tetragonal tin dioxide (SnO2) (space group I-4, No. 82) by PBEsol → softest optical mode frequency at q = 0 (negative if unstable) 32.09 1/cm, one-third of the trace of the high-frequency dielectric tensor 2.942, orientationally averaged refractive index in the long-wavelength limit 1.715, birefringence (n_e − n_o) 0.033 [measured: SnO2 (cassiterite (tetragonal), P42/mnm): size of the birefringence 0.096; SnO2 (rutile, P42/mnm): electronic permittivity 3.92 (low temperature), refractive index 2 (approximate)]
tetragonal AlIr3Ti2 (space group P4/mmm, No. 123) by PBEsol → atomic volume 14 Å³ per atom
rhombohedral Ga4InAs4Sb (space group R3m, No. 160) by LDA → formation energy -0.2 eV atom⁻¹
Fe2CrCSn (space group P4/mmm), +3% uniaxial strain along [001] by mBEEF → atomic volume 13 Å³ per atom
tetragonal yttrium dicarbide (space group I4/mmm, No. 139) by PBEsol (remark: without LO-TO splitting) → highest Γ-point phonon frequency 1647 1/cm
tetragonal MnCrV4 (space group P4/mmm, No. 123) by HSEsol → softest optical mode frequency at q = 0 (negative if unstable) 65.59 1/cm
tetragonal CdPb6Se7 (space group I4/mmm, No. 139) by r2SCAN → atomic volume 29 Å³ per atom
orthorhombic PdNb5 (space group Cmmm, No. 65) by PET-OMat-S (machine-learned potential) → softest optical mode frequency at q = 0 (negative if unstable) 111.8 1/cm
tetragonal MgLiKSe2 (space group I-4m2, No. 119) by r2SCAN → atomic volume 25 Å³ per atom
tetragonal Rb2Cs2OI2 (space group I4/mmm, No. 139) by HSE06 → calculated E_gap 2.3 eV
hexagonal W2GeC (space group P63/mmc, No. 194) by PBEsol → formation energy 0.1 eV atom⁻¹
AlNiCu4 (space group P4/mmm) by HSE06 (remark: doubtful: the cell is unstable against strain in DFT) → bulk modulus K 136 GPa
monoclinic Al2Ni2Ba (space group C2/m, No. 12) by PBEsol (remark: without LO-TO splitting) → highest Γ-point phonon frequency 344 1/cm
orthorhombic InGa2NAs2 (space group Imm2, No. 44) by PET-OMAD-S (machine-learned potential) → atomic volume 20 Å³ per atom
tetragonal ordered ZrSe0.25S0.75 (space group I4mm, No. 107) by GFN1-xTB (tight binding) → atomic volume 20 Å³ per atom
cubic Au7Si (space group Fm-3m, No. 225) by vdW-DF-cx → N(E) within ~0.2 eV of E_F 0.279 states/eV per atom
rhombohedral Sc2GaInN4 (space group R3m, No. 160) by r2SCAN+rVV10+SOC → formation energy -1.1 eV atom⁻¹
trigonal Al2LuSi2 (space group P-3m1, No. 164), -0.8% biaxial strain in the (0001) plane by r2SCAN → a-axis length 4.130 Å, unit-cell parameter c 6.436 Å, theoretical density 4.980 g/cc, mean nearest-neighbour (NN) spacing 2.555 Å, min. Si–1NN distance 2.472 Å, first-shell Si bond distance (max.) 2.521 Å
trigonal Fe7Pd2 (space group P-31m, No. 162) by HSEsol → calculated E_gap 0.0 eV
black phosphorus (space group Cmce, No. 64), -1.5% uniaxial strain along [100] by r2SCAN+D3(BJ) → a-axis length 3.246 Å, length of lattice vector b 10.63 Å, unit-cell parameter c 4.487 Å, theoretical density 2.657 g/cc, mean nearest-neighbour (NN) spacing 2.195 Å, min. P–1NN distance 2.195 Å [measured: P (orthorhombic black phosphorus (A17), Cmce): a = 3.313, b = 10.473, c = 4.374 Å (neutron powder diffraction, on the paper's own axes); unstrained P (black phosphorus, Cmce): density 2.699 g/cm³ (293 K)]
tetragonal AlGa2AsSb2 (space group I-4m2, No. 119) by PBEsol → softest optical mode frequency at q = 0 (negative if unstable) 53.22 1/cm
orthorhombic Zn4ScCa (space group Pmmm, No. 47) by PET-OMat-S (machine-learned potential) → atomic volume 19 Å³ per atom
orthorhombic Sn2CaSe3 (space group Immm, No. 71) by PET-OMat-S+D3(BJ) (machine-learned potential) → bulk modulus K 52 GPa
L12 Ni3Mn, +2% uniaxial strain along [110], other dimensions held by r2SCAN → magnetic moment 1.4 μB/atom [measured: unstrained Ni3Mn (Cu3Au(L1_2) type, ordered, Pm-3m): saturation moment per atom 1.1 μB (extrapolated to 0 K, highest reported value)]